{"formula": "FeCoNi2B2", "sg": "Fmm2", "xc": "SevenNet-l3i5 (machine-learned potential)", "volume [Å^3/atom]": 8.8}
{"formula": "Si2CGe", "sg": "P3m1, No. 156", "case": "biaxial ε_∥ = -2%, (10-10) plane", "xc": "PBE", "lattice parameter c [Å]": 5.860, "density ρ [g cm⁻³]": 3.842, "⟨d_NN⟩ [Å]": 2.031, "minimum first-shell distance around Si [Å]": 1.902, "longest Si–neighbour distance in the first coordination sphere [Å]": 2.092, "out-of-plane strain normal to (10-10) [%]": 1.846}
{"formula": "IrO2", "sg": "P4_2/mnm, No. 136", "case": "[100] axis strained uniaxially by -2.4%", "xc": "PBE", "lattice parameter c [Å]": 3.195, "density ρ [g cm⁻³]": 11.38, "⟨d_NN⟩ [Å]": 1.978, "minimum first-shell distance around O [Å]": 1.978, "longest O–neighbour distance in the first coordination sphere [Å]": 2.013, "mean ε_trans [%]": 0.988, "lab value": "unstrained IrO2 (rutile, P42/mnm): a = 4.49, c = 3.14 Å; unstrained IrO2 (tetragonal, P42/mnm): density = 11.7 g/cm³ (298 K)"}
{"formula": "AgScO2", "sg": "I4_1/amd, No. 141", "xc": "LDA (VWN)", "remark": "doubtful: the gap is so narrow that the bands may be inverted", "electron band mass [m_0]": 0.36}
{"formula": "SnO2", "sg": "C2, No. 5", "xc": "PBEsol", "minimum first-shell distance around O [Å]": 1.939, "longest O–neighbour distance in the first coordination sphere [Å]": 1.968}
{"formula": "RbYAl8", "sg": "C2/m, No. 12", "case": "biaxial ε_∥ = +1.5%, (010) plane", "xc": "rev-vdW-DF2", "near-Fermi-level density of states (DOS, window half-width ≈ 0.2 eV) [states/eV per atom]": 0.281}
{"formula": "SnSiC2", "sg": "P3m1", "xc": "MACE-MPA-0 (machine-learned potential)", "elastic modulus C44 [GPa]": 66.27}
{"formula": "Ag3Cu3Sn2", "sg": "Pmm2, No. 25", "case": "biaxial ε_∥ = -0.5%, (001) plane", "xc": "PBE", "near-Fermi-level density of states (DOS, window half-width ≈ 0.2 eV) [states/eV per atom]": 0.269}
{"formula": "Sc2GeSiO7", "sg": "Cm", "case": "on the lattice of Y2GeSiO7", "xc": "PBEsol", "total (electronic + ionic) dielectric constant": 19.6}
{"formula": "Ge5SiN8", "sg": "F-43m", "case": "+3% biaxial strain in the (111) plane, other dimensions held", "xc": "PBE", "energy relative to the unstrained structure [meV atom⁻¹]": 30.11, "half-trace of the in-plane stress tensor (compression negative) [GPa]": 15.36}
{"formula": "Bi2Te2Se", "case": "sheet, +1.6% biaxial strain in its plane", "xc": "PBEsol", "electron band mass [m_0]": 0.08}
{"formula": "Nb2AsP", "sg": "Imm2, No. 44", "case": "[010] axis strained uniaxially by -1.5%", "xc": "PBEsol", "computed band gap E_g [eV]": 0.00}
{"formula": "RbYV2O6", "sg": "P4/mmm, No. 123", "xc": "r2SCAN", "net magnetic moment μ [μB/atom]": 0.20}
{"formula": "Si2GeSn", "sg": "R3m, No. 160", "case": "+3% (10-10) biaxial strain, out-of-plane dimension fixed", "xc": "LDA", "near-Fermi-level density of states (DOS, window half-width ≈ 0.2 eV) [states/eV per atom]": 0.066}
{"formula": "Mn3Ni3Ge2", "sg": "Amm2, No. 38", "xc": "PET-OMat-S (machine-learned potential)", "lowest optical phonon frequency at Γ (imaginary shown as negative) [1/cm]": 94.67}
{"formula": "Pd2RuCoGe2", "sg": "P-6m2, No. 187", "xc": "PBEsol", "near-Fermi-level density of states (DOS, window half-width ≈ 0.2 eV) [states/eV per atom]": 0.823, "spin polarization P close to the Fermi level [%]": -13.01}
{"formula": "GaAlNAs", "sg": "Pmm2, No. 25", "xc": "LDA", "volume [Å^3/atom]": 15.7}
{"formula": "ZrTiSe4", "case": "isolated sheet", "xc": "HSE03", "remark": "doubtful: the step to a band edge, which was taken from another method's bands, may not hold here", "computed band gap E_g [eV]": 0.18}
{"formula": "2H-CuGaO2", "sg": "P63/mmc", "xc": "PBEsol", "remark": "without LO-TO splitting", "highest optical phonon frequency at Γ [1/cm]": 749, "lab value": "CuGaO2 (rhombohedral delafossite, R-3m): highest zone-centre phonon = 729 cm⁻¹ (Raman spectroscopy)"}
{"formula": "RuCoSi2", "sg": "P4/mmm, No. 123", "case": "6 GPa", "xc": "PBEsol", "change in cell volume [%]": -2.230}
{"formula": "SiGe", "sg": "Ama2", "case": "+2% uniaxial strain along [010]", "xc": "PBEsol", "remark": "without LO-TO splitting", "highest optical phonon frequency at Γ [1/cm]": 463, "lab value": "Si0.5Ge0.5 (diamond-type random alloy, Fd-3m): highest zone-centre phonon = 490 cm⁻¹ (film, 300 K, Raman scattering)"}
{"formula": "Ir", "sg": "Fd-3m, No. 227", "xc": "LDA", "lowest optical phonon frequency at Γ (imaginary shown as negative) [1/cm]": -134.3}
{"formula": "Ir5Pd3Pb2Ge2", "sg": "Pmm2, No. 25", "case": "4.5 GPa", "xc": "PET-OMat-S (machine-learned potential)", "volume [Å^3/atom]": 16.2}
{"formula": "TaW", "sg": "Cmme, No. 67", "xc": "MACE-MPA-0 (machine-learned potential)", "remark": "without LO-TO splitting", "highest optical phonon frequency at Γ [1/cm]": 176}